Calculated properties

DFT-PBEsol gives ZnPd(CN)2 in Cmcm a formation energy from the elements of 0.27 eV per atom.
DFT (r2SCAN) gives ZrPd2Zn in P6_3/mmc (no spin) a formation energy from the elements of -0.68 eV per atom.
r2SCAN+rVV10 gives TlPbSbO3 in P-1 a formation energy from the elements of -1.23 eV per atom.
r2SCAN+rVV10 predicts that Sr2SbI in I4_1/amd has a formation energy from the elements of -1.57 eV per atom.
r2SCAN+rVV10 predicts that NaAlS2 in I-42d has a formation energy from the elements of -1.41 eV per atom.
DFT-PBE gives C15 HoIr2 a formation energy from the elements of -0.81 eV per atom.
r2SCAN+rVV10 gives RbTlBr4 in I4_1/a a formation energy from the elements of -1.08 eV per atom.
r2SCAN+rVV10 gives PbFCl-type EuIF a formation energy from the elements of -3.07 eV per atom.
DFT (r2SCAN) predicts that Ag2SiF6 in P-3m1 has a formation energy from the elements of -2.46 eV per atom.
r2SCAN+rVV10 predicts that Ge4TeSe3 in R-3m has a formation energy from the elements of -0.19 eV per atom.
r2SCAN+U+rVV10 predicts that CdI2-type FeI2 has a formation energy from the elements of -0.43 eV per atom. In experiments on it, the formation enthalpy is -118.1 kJ/mol (powder, 298.15 K, solution calorimetry in aqueous KBr and Br2).
r2SCAN+rVV10 gives Cr2TiO6 in P2_1 a formation energy from the elements of -2.53 eV per atom.
r2SCAN+rVV10 gives NaH4BO4 in Pba2 a formation energy from the elements of -1.63 eV per atom. In the lab, NaH4BO4 (P-1) shows a formation enthalpy of -378 kcal/mol (298 K).
DFT-PBE gives LuCuSn in F-43m a formation energy from the elements of -0.54 eV per atom.
DFT (r2SCAN) predicts that AlP in Aem2 has a formation energy from the elements of -0.65 eV per atom. In the lab, AlP (F-43m) shows a formation enthalpy of -39.8 kcal/mol (298 K).
DFT (r2SCAN) gives CoBeB in Fdd2 a formation energy from the elements of -0.14 eV per atom.
r2SCAN+U predicts that CdFeF6 in C2 has a formation energy from the elements of -2.24 eV per atom.
DFT (r2SCAN) gives CuTiF7 in Imma a formation energy from the elements of -2.70 eV per atom.
DFT (r2SCAN) gives Y2ThS4 in Cmmm a formation energy from the elements of -2.22 eV per atom.
hybrid DFT (HSE06) predicts that SrReO3N in P41 has a formation energy from the elements of -1.80 eV per atom.
DFT (r2SCAN) gives Hf4GaC3 in P3m1 a formation energy from the elements of -0.96 eV per atom.
DFT (r2SCAN) gives HfH in P63/mmc a formation energy from the elements of -0.21 eV per atom.
DFT (r2SCAN) gives Tl2HgPdF6 in C2/m a formation energy from the elements of -1.69 eV per atom.
HSE06+D3 gives KOH·H2O in P2_1 a formation energy from the elements of -1.32 eV per atom. Measurements on KOH(H2O) (phase not stated) find a formation enthalpy of -179.6 kcal/mol (298 K).
DFT (LDA) gives BaSn5 in P6/mmm a formation energy from the elements of -0.36 eV per atom.
DFT (r2SCAN) gives BaSr(CO3)2 in R-3c a formation energy from the elements of -2.40 eV per atom.
DFT (r2SCAN) predicts that Cr3OsO8 in Cmmm has a formation energy from the elements of -1.95 eV per atom.
DFT (r2SCAN) gives LaPtIn2 in Cmcm a formation energy from the elements of -0.87 eV per atom.
r2SCAN+U+rVV10 gives Tl2FeCl5 in Cmcm a formation energy from the elements of -1.11 eV per atom.
DFT (r2SCAN) predicts that full-Heusler TiMnRh2 (no spin) has a formation energy from the elements of 0.00 eV per atom.
DFT (r2SCAN) predicts that LiZn2InSe4 in P-42m has a formation energy from the elements of -0.94 eV per atom.
r2SCAN+U predicts that Na2CuFeO4 in P2/m has a formation energy from the elements of -1.48 eV per atom.